Computed values

In5Bi (space group R32), neutral O interstitial, 24-atom cell; LDA (remark: doubtful: the cells may differ in a second way, such as a distortion that only some of them made, so their differences needn't come from the stated change); DOS within ~0.4 eV of E_F: 0.460 states/eV per atom
GaAl5Ag3Pd3La3 (space group P1, no. 1), pair arrangement: intermediate; HSE06; DOS within ~0.4 eV of E_F: 0.524 states/eV per atom
MoZr2HfC4 (space group C2/m, no. 12); HSE12; calculated energy gap: 0.00 eV
AlAu4Mg2Sr (space group R-3m, no. 166), neutral aluminum-on-gold antisite (13-fold site), 32-atom supercell, referenced to the pure elements; r²SCAN; formation enthalpy: 0.93 eV
Si2Se (space group Cmcm, no. 63), nanosheet, 3 ML; rVV10; workfunction: 4.70 eV
Mo3Ta2S10 (space group Cm, no. 8); HSE06+D3(BJ); calculated energy gap: 0.00 eV
Zr2Hf2N3 (space group C2/m, no. 12), (001) surface, 10.8 Å thin film; HSE12s+SOC (remark: doubtful: it includes the strain energy of another functional's geometry); surface energy per unit area: 2.02 J/m²
AgYCaS3 (space group P2_1/m, no. 11), (001) surface, 8.8 Å thin film; PET-MAD-S 1.6 (machine-learned potential); surface energy per unit area: 0.52 J/m²
Hf6GeAs2 (space group P-62m, no. 189), (10-10) surface, 18.7 Å thin film; PBEsol; DOS within ~0.2 eV of E_F: 0.612 states/eV per atom
TiS2 (space group C2/m), sheet, 2 layers; HSE06+D3(BJ); calculated energy gap: 0.66 eV [measured: TiS2 (P-3m1): band gap 1.0 eV (film, 1 layer, ARPES)]
TiInTlF6 (space group Cm, no. 8), neutral fluorine vacancy (site 3 of 4), cell size N_atoms = 36; LDA+U; total magnetization of the cell: 1 μB; largest on-site spin moment: 0.886 μB
Pd3Co (space group I4/mmm, no. 139), (100) surface, 5.7 Å thin film; PBEsol; DOS within ~0.2 eV of E_F: 1.484 states/eV per atom; degree of spin polarisation around E_F: -63.56 %; largest on-site spin moment: 2.196 μB